1. Ag2PbO2 (space group C2/c), +1.2% biaxial strain in the (010) plane: GGA-PBEsol V/N 17.1 Å³ per atom; vs measured: unstrained Ag2PbO2 (C2/c): volume 17.34 Å³/atom (diffraction)
2. La3As2 (space group C2/m): MACE-MPA-0 (machine-learned potential) V/N 33.7 Å³ per atom